Calculations on SrPbHf$_{2}$O$_{6}$ [I$\bar{4}$2m] with PBEsol yield a lattice parameter a of 5.723 Å, a unit cell dimension c of 8.269 Å, a theoretical density of 9.168 g/cm3, a mean NN distance of 2.177 Å and a shortest interatomic distance of 2.067 Å. With HSEsol, we obtain for the (11-20) surface of Ga3SbAs2 [P3m1] (6.3 Å film) an E$_{vac}$ − E$_{VBM}$ of 5.30 eV. With PBE, we obtain for Zn$_{\mathrm{Al}}$ in ordered In$_{1.5}$Al$_{0.5}$O$_{3}$ [R3] (1 in 4) a lattice parameter a of 5.417 Å, a unit cell dimension c of 14.36 Å, a mean dopant–neighbour distance over the 6 closest atoms of 2.112 Å and a per-atom volume change ΔV/V$_{0}$ of 1.627 %. With SevenNet-0 (machine-learned potential), we obtain for ordered Zr$_{0.5}$Ti$_{0.5}$O$_{2}$(010) [Pc] (5.0 Å film) a surface formation energy of 0.63 J m⁻². Calculations on a sheet of SnZnSe2 [R3m] (1 layer) with PBE+D3(BJ) yield a calculated band gap E$_{g}$ of 1.32 eV. With PBE, we obtain for PdSi(001) [P2$_{1}$3] (7.3 Å film) a work function φ of 4.59 eV. With rev-vdW-DF2, we obtain for ordered MoS$_{1.5}$Te$_{0.5}$ [P3m1] a calculated widest DOS gap near the Fermi level E$_{F}$ of 0.273 eV and a calculated energy of the lowest unoccupied state relative to the highest occupied state of 0.273 eV. With PET-OMAD-S (machine-learned potential), we obtain for TiWC [P3m1] a VRH shear modulus G of 103.5 GPa, a Young's modulus (Voigt–Reuss–Hill average) of 269.9 GPa, an elastic modulus C$_{11}$ of 428.8 GPa, an elastic modulus C$_{12}$ of 125.7 GPa, an elastic modulus C$_{13}$ of 134.7 GPa and an elastic modulus C$_{33}$ of 410.1 GPa. Calculations on HfTaSi(010) [Pnma] (5.4 Å film) with PBEsol yield a mean NN distance of 2.624 Å, a slab thickness between the outermost nuclei of 3.783 Å and a shortest interatomic distance of 2.587 Å. With PBE0@PBE, we obtain for SiTe$_{2}$(110) [I$\bar{4}$2d] (11.1 Å film) an E$_{vac}$ − E$_{VBM}$ of 6.29 eV. Calculations on a sheet of Bi2InSbTe6 [Pm] (2 layers) with PBEsol+D3(BJ) (remark: doubtful) yield an electron affinity of 5.05 eV. With PBEsol, we obtain for Ni$_{\mathrm{Co}}$ (14-fold site) in Ru$_{2}$Co$_{3}$Si$_{5}$ [P4/mmm] (1 in 12) a near-Fermi-level density of states (DOS, window half-width ≈ 0.4 eV) of 0.513 states/eV per atom. Calculations on a nanosheet of BN [P$\bar{6}$m2] (4 layers) with rSCAN (remark: doubtful) yield an electron affinity of 1.25 eV. Experiment gives BN (cubic, F-43m) an electron affinity of -0.3 eV. Calculations on V$_{\mathrm{K}}^{0}$ (next to 2 Br and 4 Cl) in ordered KBr$_{0.5}$Cl$_{0.5}$ [P4/mmm] (32-atom cell) with WC (remark: doubtful: the moment doesn't fit the electron count, so bands are partly filled on this k-mesh) yield a net magnetic moment of the simulation cell (spin only) of 0.693 μB and a maximum local spin moment of 0.121 μB. With HSE06@PBE, we obtain for a sheet of GaSe [P-6m2] (1 layer) an E$_{vac}$ − E$_{VBM}$ of 6.28 eV. In experiments on GaSe (P-6m2), the ionisation energy is 5.4 eV (ultraviolet photoemission in ultrahigh vacuum). With LDA, we obtain for a nanosheet of WS$_{2}$ [P6$_{3}$/mmc] (2 layers) an effective mass of electrons of 0.59 m0.